With LDA, we obtain for the neutral point defect v(Te) in Pt₃S₄Te₂ (C2/m) (supercell of 27 atoms) a theoretical occupied-unoccupied gap of 0.000 eV.
Calculations on the neutral point defect v(In) (site 2 of 2) in CdIn₂Se₄ (I4̄2m) (supercell of 28 atoms) with HISS yield a theoretical largest spacing between adjacent energy levels near the Fermi level of 1.080 eV, a theoretical occupied-unoccupied gap of 0.264 eV, a total spin moment m_s of the cell of 1 Bohr magnetons and a largest on-site spin moment of 0.569 Bohr magnetons. When undoped CdIn2Se4 (α, P-42m) is measured, the band gap is 1.51 eV (300 K, indirect, absorption).
With SevenNet-0 (machine-learned potential), we obtain for NaSrLaF₆ (P3) a K_0 of 62 GPa.
With HSE, we obtain for a (112̄0)-oriented RbLaSe₂ surface (R3̄m) (17.6 Å thick layer) a theoretical E_g (direct) of 2.756 eV.
With HSE, we obtain for Ge substituting for Si (10-fold site) in Co2AuSi4 (R-3m) (1 in 16) an energy of substitution of 0.77 eV.
Calculations on HfNbTi₂O₈ (Pmm2) with GGA-PBEsol yield a near-Fermi-level density of states (DOS, window half-width ≈ 0.4 eV) of 0.336 states/eV per atom.
Calculations on Fe8Ir (I4/mmm) with GGA-PBEsol yield an elastic constant C13 of 169.8 GPa, an elastic constant C33 of 311.9 GPa, an elastic constant C44 of 131.6 GPa, a largest on-site spin moment of 2.374 Bohr magnetons, a Poisson's ratio (Voigt–Reuss–Hill average) of 0.298 and a longitudinal wave velocity of the polycrystalline aggregate of 5.801 km/s.
Calculations on MoPd₉Ag₂ (P4/mmm) with HSE yield a near-Fermi-level density of states (DOS, window half-width ≈ 0.4 eV) of 0.626 states/eV per atom.
With GGA-PBEsol, we obtain for the point defect La(Hf) in HfNb₃O₆ (R3̄) (1 out of 4) (remark: doubtful) a total spin moment m_s of the cell of 0.453 Bohr magnetons and a largest on-site spin moment of 0.026 Bohr magnetons.
Calculations on Cr₃MnO₈ (Cm) with r²SCAN yield an average distance d_avg from Cr to the 5 nearest atoms of 1.873 Å.
With HSE12, we obtain for HfTaPd₆ (P6₃/mmc) a near-Fermi-level density of states (DOS, window half-width ≈ 0.4 eV) of 0.201 states/eV per atom.
Calculations on Nb substituting for Cu in CuCNS (P63mc) (1 in 8) with HSE yield a theoretical largest spacing between adjacent energy levels near the Fermi level of 1.408 eV and a theoretical occupied-unoccupied gap of 1.290 eV. In the lab, undoped CuCNS (P63mc) shows a band gap of 3.6 eV.
Calculations on the point defect Pb(Ge) (site 1 of 2) in Fe₂AlGe (Pm3̄m) (1 out of 8) with r²SCAN (remark: doubtful: the cells may be in different spin or electronic states, so their differences needn't come from the stated change) yield an energy of substitution of 3.18 eV.
Calculations on a (100)-oriented YNbAsO surface (P4/nmm) (5.9 Å thick layer) with GGA-PBEsol yield an electron work function of 3.63 eV.
Calculations on Ge substituting for Al (site 2 of 2) in D022 NbAl3 (I4/mmm) (1 in 27) with LDA yield a near-Fermi-level density of states (DOS, window half-width ≈ 0.4 eV) of 0.189 states/eV per atom.
With GGA-PBEsol, we obtain for a (100)-oriented NbNi₈ surface (I4/mmm) (3.7 Å thick layer) an average nearest-neighbor distance of 2.378 Å, a film thickness measured between the outermost atomic centers of 2.400 Å and a minimum interatomic distance of 2.233 Å.
Calculations on a (112̄0)-oriented BaPdP surface (P6₃/mmc) (10.4 Å thick layer) with GGA-PBEsol yield an electron work function of 3.25 eV.
With TM, we obtain for the point defect In(Sn) in La₉ScSn₂ (P4/mmm) (1 out of 4) a near-Fermi-level density of states (DOS, window half-width ≈ 0.4 eV) of 1.334 states/eV per atom.
Calculations on BaAgO2 (P4/mmm) with TM yield a theoretical occupied-unoccupied gap of 0.000 eV.
Calculations on K3F2Br (Immm) with GGA-PBEsol yield an effective mass of electrons of 0.46 m_0.
With GGA-PBEsol, we obtain for a (110)-cut slab of Pd₂AgSb (ca. 9 Å thick, in the ordered crystal's own setting, outermost Ag sites occupied by Li) an average nearest-neighbor distance of 2.686 Å, a vertical height h between the lowest and highest atoms of 7.159 Å and a nearest-neighbour separation between a substitutional atom and the host film of 2.692 Å.
With MACE-MPA-0 (machine-learned potential), we obtain for cubic TiO a K_0 of 218 GPa.
Calculations on Ge₂SbTe₄ (C2/m) with LDA yield a near-Fermi-level density of states (DOS, window half-width ≈ 0.2 eV) of 0.433 states/eV per atom.
Calculations on an ultrathin sheet of Zr₂TiS₃Se₃ (Cm) (layer count 2) with HSE06+D3 yield an electron affinity of 5.28 eV.
Calculations on a (110)-oriented CsCl-type USb surface (13.0 Å thick layer) with rVV10 yield an electron work function of 4.02 eV.
With r²SCAN, we obtain for Ag₂MnSbSe₄ (Pmn2₁) a lattice parameter along the a axis of 8.591 Å, a b lattice parameter of 7.385 Å and a lattice constant c of 6.937 Å.
Calculations on Ta substituting for Sc in ScNi2P2 (P-3m1) (1 in 6) with GGA-PBEsol yield an energy of substitution of 1.31 eV.
Calculations on the neutral point defect v(Ni) in FePt₄Ni₄ (I4/mmm) (supercell of 27 atoms) with r²SCAN yield an avg. 1NN radial relaxation around the defect (+ outward, − inward) of -0.023 Å and a largest atomic shift in the host crystal of 0.033 Å.
Calculations on La2Y3 (R-3m) with BEEF-vdW yield a near-Fermi-level density of states (DOS, window half-width ≈ 0.2 eV) of 1.411 states/eV per atom.
Calculations on Ti substituting for Mg (site 1 of 3) in wadsleyite (Mg2SiO4) (Imma) (1 in 8) with DD-RSH-CAM (remark: doubtful) yield a theoretical largest spacing between adjacent energy levels near the Fermi level of 4.740 eV. In experiments on undoped Mg2SiO4 (forsterite, Pnma), the band gap is 8.8 eV.
With HSEsol, we obtain for the neutral point defect Nᵢ in HfCo₂NiSi₅ (P3m1) (supercell of 36 atoms) a near-Fermi-level density of states (DOS, window half-width ≈ 0.4 eV) of 0.288 states/eV per atom.
With GGA-PBEsol, we obtain for a (0001)-oriented D019 Ti₃Sn surface (P6₃/mmc) (7.0 Å thick layer) a theoretical VBM–CBM gap of 0.00 eV.